At the r2SCAN level, Li3NbO4 (I4/mmm, No. 139) shows a volume of 8.9 Å³ per atom. When Li3NbO4 (C2/m) is measured, the volume is 9.39 Å³/atom (20 K, diffraction).

At the PBEsol level, Sr2OIBr (Ima2) (-0.75% biaxial strain in the (100) plane) shows a volume of 28.5 Å³ per atom.

According to PET-OMat-S (machine-learned potential), YPtAuAg (I-4m2, No. 119) (uniaxial strain ε = -0.5% along [001]) has a volume of 19.1 Å³ per atom.

According to r2SCAN, Be2Mg2STe3 (P-4m2, No. 115) has a volume of 25.3 Å³ per atom.

According to PET-OMat-S (machine-learned potential), HfPdGe (P-6m2) has a volume of 17.1 Å³ per atom.

At the r2SCAN level, Cu2MgCl4 (P-42m, No. 111) shows a volume of 22.1 Å³ per atom.

According to MACE-MPA-0 (machine-learned potential), D022 VAl3 (I4/mmm, No. 139) ((110)-plane biaxial strain: +1%) has a volume of 14.5 Å³ per atom.

At the PET-OMAD-S (machine-learned potential) level, Nb3Ru (Immm, No. 71) shows a volume of 16.4 Å³ per atom.

According to SevenNet-0 (machine-learned potential), Nb2AlN (R-3m, No. 166) (remark: doubtful: it relaxed to a cell whose proportions differ from the given one's by over 8%) has a volume of 14.5 Å³ per atom.

At the PBEsol+SOC level, moncheite (PtTe2) ((0001)-plane biaxial strain: -2.4%) (remark: doubtful: it relaxed to a cell whose proportions differ from the given one's by over 8%) shows a volume of 24.0 Å³ per atom. Experimentally, unstrained PtTe2 (P-3m1) has a volume of 24.43 Å³/atom (diffraction).

According to BLYP, Ir2ZnAl (P4/mmm) has a volume of 14.5 Å³ per atom.

According to PET-MAD-S 1.6 (machine-learned potential), Zn6SeTe5 (Pmm2, No. 25) has a volume of 27.5 Å³ per atom.

According to BEEF-vdW, InSbSe3 (Cm, No. 8) has a volume of 29.1 Å³ per atom.

According to r2SCAN0+SOC, CsBaN3O6 (R3, No. 146) has a volume of 18.9 Å³ per atom.

At the PET-OMat-S (machine-learned potential) level, LaAlTe2 (Pm) (-1.2% uniaxial strain along [001]) shows a volume of 29.4 Å³ per atom.

At the SevenNet-0 (machine-learned potential) level, Na2SnCl6 (P-31m, No. 162) shows a volume of 26.7 Å³ per atom.

According to LDA, CdSnZn2Te4 (I-4, No. 82) (uniaxial strain ε = +0.75% along [001]) has a volume of 31.8 Å³ per atom.

According to PET-OMat-S (machine-learned potential), MgCuSe2 (Cm) has a volume of 23.8 Å³ per atom.

At the LDA level, Si shows a volume of 19.8 Å³ per atom. Measurements on it find a volume of 20.02 Å³/atom (300 K, diffraction).

According to r2SCAN, BiAlO3 (Cm, No. 8) has a volume of 11.9 Å³ per atom.

According to r2SCAN+D3(BJ), AlSiAs (Cm, No. 8) has a volume of 21.8 Å³ per atom.

According to PBEsol, YScC (P2/m, No. 10) has a volume of 19.8 Å³ per atom.

According to rSCAN, ZrSiO4 (I-4m2, No. 119) has a volume of 11.4 Å³ per atom. When ZrSiO4 (I41/amd) is measured, the volume is 10.90 Å³/atom (diffraction).

At the r2SCAN level, BaGaSi (P4/nmm, No. 129) shows a volume of 27.8 Å³ per atom.